{"formula": "BaSrCu2As2", "sg": "P-3m1, No. 164", "xc": "LDA", "mean density of states in a window of roughly ±0.2 eV centred on EF [states/eV per atom]": 0.151}
{"formula": "CdIn2Te4", "sg": "I4/m", "xc": "PBEsol", "frequency of the lowest Γ-point optical mode (negative values denote imaginary frequencies) [cm⁻¹]": 38.73}
{"formula": "Cu2Si", "sg": "P-62m, No. 189", "xc": "HSE06", "mean density of states in a window of roughly ±0.2 eV centred on EF [states/eV per atom]": 0.177}
{"formula": "V2Mn3", "sg": "I4/mmm, No. 139", "xc": "r²SCAN", "remark": "doubtful: a missing or small moment may come from starting with too little spin, or none", "density [g/cm3]": 7.750, "average nearest-neighbor distance [angstrom]": 2.452, "a [angstrom]": 2.839, "lattice parameter c [angstrom]": 14.18, "average first-shell bond length around the Mn site [angstrom]": 2.560}
{"formula": "Mg2IrCuN2", "sg": "Pmmm, No. 47", "xc": "r²SCAN", "formation enthalpy [eV/atom]": -0.2}
{"formula": "Ni4In5Sn3", "sg": "P-43m, No. 215", "xc": "SOGGA", "calculated E_gap [eV]": 0.0}
{"formula": "HfZrSn2O8", "sg": "C2, No. 5", "xc": "SevenNet-l3i5 (machine-learned potential)", "volume [Å3/atom]": 12}
{"formula": "Zn3MoO6", "sg": "R3", "case": "+1% biaxial strain in the (0001) plane", "xc": "PET-MAD-S 1.6 (machine-learned potential)", "energy difference ΔE with respect to the unstrained lattice [meV per atom]": 1.574, "mean in-plane stress σ∥ (positive = tensile) [GPa]": 2.263}
{"formula": "strontium peroxide (SrO2)", "sg": "Immm, No. 71", "case": "+2% axial strain along [100] at fixed cross-section", "xc": "HSE06", "calculated lowest direct band-gap energy E_dir [eV]": 4.413, "energy difference ΔE with respect to the unstrained lattice [meV per atom]": 2.136, "σ_uniaxial (tensile > 0) [GPa]": 2.453}
{"formula": "Zr3Ti3CuSe2", "sg": "P-62m", "xc": "r2SCAN+rVV10", "volume [Å3/atom]": 17}
{"formula": "In2S2Se", "sg": "Imm2", "xc": "PBEsol", "remark": "without LO-TO splitting", "ω_max(Γ) [cm⁻¹]": 293}
{"formula": "Ba3Mg2Cu2As4", "sg": "P-3m1, No. 164", "xc": "HSE06", "remark": "without LO-TO splitting", "ω_max(Γ) [cm⁻¹]": 290}
{"formula": "InB4PSb4", "sg": "I-4, No. 82", "xc": "PBEsol", "frequency of the lowest Γ-point optical mode (negative values denote imaginary frequencies) [cm⁻¹]": 85.98}
{"formula": "MgZn2O3", "sg": "I4/mmm", "case": "+0.8% biaxial strain in the (001) plane", "xc": "B1WC", "calculated E_gap [eV]": 3.0, "expt.": "MgZn2O3 (alloy, P63mc): band gap = 3.99 eV (film, optical transmission)"}
{"formula": "GeSiO4", "sg": "Cmmm, No. 65", "xc": "LDA (VWN)", "calculated lowest direct band-gap energy E_dir [eV]": 3.136}
{"formula": "V2Pd", "sg": "P4/nmm, No. 129", "case": "at 4 GPa", "xc": "r²SCAN", "frequency of the lowest Γ-point optical mode (negative values denote imaginary frequencies) [cm⁻¹]": 88.99}